lomonosovite (Na5Ti2Si2O9(PO4)): calculated and measured properties

### Volume
| source | value | notes |
|---|---|---|
| r²SCAN | 11.74 Å³/atom | calculated |
| measured | 12.01 Å³/atom | diffraction |